Ta2Si (tantalum silicide) (No. 140), -1.6% uniaxial strain parallel to [100] | HSE06 hybrid DFT | computed VBM–CBM gap: 0.00 eV; vs expt.: unstrained Ta2Si (I4/mcm): band gap 0 eV (metallic, no gap)
HfS3 (hafnium sulfide) (No. 11) | HSE06+D3 | computed VBM–CBM gap: 1.93 eV; vs expt.: band gap 1.95 eV